When SrZrO3 (Pnma) (+2% biaxial strain in the (100) plane) is calculated with PBEsol, the E(ε) − E(0) is 9.604 meV atom⁻¹ and the mean in-plane stress σ_∥ (positive = tensile) is 5.457 GPa.

We ran LDA on ordered PbS0.5Se0.5 (R3m) and found that its formation energy from the elements is -0.52 eV atom⁻¹.

We ran PBEsol on MgSnH6 (R-3) and found that its lowest zone-center optical phonon frequency (negative if imaginary) is 183.8 1/cm.

When HfTi3C3Si (R3m) (+0.5% uniaxial deformation along [0001]) is calculated with PET-OMAD-S (machine-learned potential), the average volume per atom is 12.1 Å^3/atom.

When Fe2Ga2O5 (P-3m1) (AFM stacking of FM (11-20) layers) is calculated with PBEsol+SOC, the magnetic moment is 0.00 μB per atom.

When NbSn2 (Fddd) (at 2 GPa) is calculated with LDA, the DOS within ~0.4 eV of E_F is 0.528 states/eV per atom.

When C6H6N2O2Te (P-1) is calculated with HSE06+D3(BJ), the calculated E_g^dir is 3.144 eV and the directionally averaged hole effective mass (harmonic mean) is 2.129 m₀.

We ran PBEsol on yttrium orthoarsenate (YAsO4) (I4_1/amd) and found that its lowest zone-center optical phonon frequency (negative if imaginary) is -592.9 1/cm.

When Cs5AuAsP (R-3m) (R-3m-ordered, unlike-pair fraction 0%) is calculated with r2SCAN, the configurational energy (R3m ordering taken as zero) is 0.991 meV atom⁻¹.

We ran LDA on La4SbP2S (P2/m) and found that its formation energy from the elements is -1.69 eV atom⁻¹.

We ran HSE06+D3 on AlGaS2Se (Cmc2_1) (+1.6% (010) biaxial strain) and found that its distance from gallium to the furthest atom in its first coordination sphere is 2.387 Å and its relative change in the (010) interplanar spacing is -1.231 %.

We ran optPBE-vdW on Br3F (Cmc21) (at 4 GPa) and found that its m_e* is 0.41 m₀.

When fluorite-type magnesium difluoride (Fm-3m) is calculated with rVV10, the calculated E_g^dir is 6.651 eV. In the lab, MgF2 (P42/mnm) shows an optical gap of 11.8 eV (single crystal, approximate one-photon absorption edge).

When Mg2TiSiN4 (Pmc2_1) is calculated with N12-SX, the calculated energy band gap is 3.61 eV.

When rhombohedral arsenic (+2.4% (0001) biaxial strain) is calculated with B3PW91, the calculated energy band gap is 0.00 eV. In the lab, unstrained As (amorphous) shows a band gap of 1.18 eV (300 K).

We ran LDA on B2 TiCo (remark: doubtful) and found that its G_VRH is 39.28 GPa, its E_Hill is 111.0 GPa, its elastic modulus C11 is 240.4 GPa, its elastic modulus C12 is 201.0 GPa, its elastic modulus C44 is 62.15 GPa and its Poisson's ratio (Hill) is 0.414. Measurements on it find a shear modulus of 54 GPa, a Young's modulus of 143 GPa, a C11 of 203 GPa (rectangular parallelepiped resonance), a C12 of 129 GPa (rectangular parallelepiped resonance) and a C44 of 68 GPa (rectangular parallelepiped resonance).

When Pt2VNiGe2 (P-4m2) is calculated with r2SCAN (remark: doubtful), the formation energy from the elements is -0.28 eV atom⁻¹.

We ran r2SCAN+D3(BJ)-ATM on disodium oxide (Na2O) (Fd-3m) (-1% (111) biaxial strain) and found that its calculated energy band gap is 1.44 eV.

We ran PBEsol on Ba2IrHgN (P4/mmm) and found that its average volume per atom is 25.0 Å^3/atom.

When Ti5Mo6Cu (Immm) is calculated with MACE-MPA-0 (machine-learned potential), the bulk modulus B is 138 GPa.

We ran PBEsol+D3(BJ) on Ge3Si4C3 (Cm) (at p = 8 GPa) (remark: doubtful: the cell's symmetry or starting geometry may have kept it from a lower structure) and found that its DOS within ~0.2 eV of E_F is 0.137 states/eV per atom.

We ran EAM (force field) on Ta5WCo4 (P4/mmm) and found that its G_VRH is 45.35 GPa, its E_Hill is 125.1 GPa, its elastic modulus C11 is 187.8 GPa, its elastic modulus C12 is 170.7 GPa, its elastic modulus C13 is 155.8 GPa and its elastic modulus C33 is 220.5 GPa.

We ran HLE17 on Hf3S5Se (Cm) (remark: doubtful) and found that its m_e* is 0.69 m₀.

When CoPtNiSi3 (Pmm2) (+1% biaxial strain in the (100) plane) is calculated with r2SCAN, the unit-cell parameter a is 3.661 Å, the lattice parameter b is 3.834 Å, the lattice parameter c is 5.786 Å, the ρ is 8.118 g/cm^3, the mean NN distance is 2.322 Å and the shortest Ni–neighbor distance in the first coordination shell is 2.274 Å.

We ran r2SCAN on LaScAl2O6 (P4/mmm) (at p = 9 GPa) and found that its unit-cell parameter a is 3.656 Å, its lattice parameter c is 7.296 Å, its ρ is 5.685 g/cm^3, its mean NN distance is 1.960 Å, its shortest O–neighbor distance in the first coordination shell is 1.764 Å and its distance from oxygen to the furthest atom in its first coordination sphere is 1.884 Å.

When BaAl2Ga2O7 (P6_3/m) (at p = 6 GPa) is calculated with r2SCAN, the m_e* is 0.40 m₀.

We ran r2SCAN+D3(BJ) on C6H8N2S2 (P2_1/c) (at p = 4.5 GPa) and found that its calculated E_g^dir is 1.611 eV.

When Cs2NpI6 (Fm-3m) is calculated with HSE06, the magnetic moment is 0.33 μB per atom.

We ran WC on wurtzite mercuric telluride (P6_3mc) and found that its G_VRH is 13.43 GPa, its E_Hill is 36.36 GPa, its elastic modulus C11 is 60.50 GPa, its elastic modulus C12 is 35.46 GPa, its elastic modulus C13 is 27.42 GPa and its elastic modulus C33 is 72.14 GPa. As measured, HgTe (F-43m) has a shear modulus of 14.7 GPa and a Young's modulus of 39.4 GPa (290 K, Hill average from single-crystal stiffnesses).

We ran rVV10 on carbon dioxide (CO2) (P4_2/mnm) (at p = 4 GPa) and found that its lowest zone-center optical phonon frequency (negative if imaginary) is 146.8 1/cm.

When HfMn2Ni9 (I4/mmm) (I4/mmm-ordered, unlike-pair fraction 67%) is calculated with PET-OMat-S (machine-learned potential), the bulk modulus B is 171 GPa.

When ordered Cd0.625Hg0.375S0.875Te0.125 (Cm) is calculated with r2SCAN, the m_e* is 0.09 m₀.